Compound  Symmetry  System  Theory  Remark  Result  lab value
InAl3BiAs3  Pm  -  HSE06  -  calculated Eg (direct) 0.814 eV; directionally averaged hole effective mass (harmonic mean) 0.176 m₀; modulus of rigidity (Hill average) 34.39 GPa; Young's modulus E in the Hill approximation 87.06 GPa; Poisson's ratio (Hill) 0.266; longitudinal sound speed in the polycrystalline material 4.658 km s⁻¹  -
GaAl3BAs5  R3m  -2.25% biaxial strain in the (0001) plane, other dimensions held  RS-DDH  -  calculated Eg (direct) 0.938 eV  -
MgLa2HfO6  R-3  -  PBEsol  -  calculated Eg (direct) 4.544 eV  -
moissanite-6H (SiC)  -  -  HSE06  -  calculated Eg (direct) 4.154 eV  SiC (3C, F-43m): smallest direct gap = 6.0 eV (298 K)
Fr2AgScBr2Cl4  I4/mmm  -  HISS  -  calculated Eg (direct) 5.316 eV  -
Ba2Y2O5  C2/m  uniaxial strain ∥ [100]: -4.5%, transverse dimensions constant  PBEsol  -  calculated Eg (direct) 2.862 eV  -
Ca2Ge  Fm-3m  -  HSE06  -  calculated Eg (direct) 1.085 eV  -
SrLiBi  P-6m2  -  evGW0@r2SCAN  -  calculated Eg (direct) 1.304 eV  -
Sn2PtS3Se3  P3m1  -  LDA  doubtful: the gap is so narrow that the bands may be crossed or inverted  calculated Eg (direct) 1.004 eV  -
antiperovskite Na3TeH  -  -  PBEsol  -  calculated Eg (direct) 2.843 eV  -
post-perovskite MgGeO3  Cmcm  +1% biaxial strain in the (100) plane  PBEsol  -  calculated Eg (direct) 2.669 eV  unstrained MgGeO3 (Pbca): optical gap = 5.68 eV (polycrystal, 295 K, diffuse reflectance)
TlHfS2Cl  P21/m  -  GW (G0W0@HSE06)  -  calculated Eg (direct) 2.724 eV  -
Mg4SSe2Te  Pmm2  -  r2SCAN  -  calculated Eg (direct) 2.575 eV  -
CsKH2  R3m  on the lattice of CsRbH2  PBEsol  -  calculated Eg (direct) 2.536 eV  -
In4Al2AsSb5  P3m1  -1% biaxial strain in the (0001) plane  r2SCAN+D3(BJ)  doubtful: the gap is so narrow that the bands may be crossed or inverted  calculated Eg (direct) 0.053 eV  -
Ca2Al2S2Se3  P-3m1  -  rVV10  -  calculated Eg (direct) 0.906 eV  -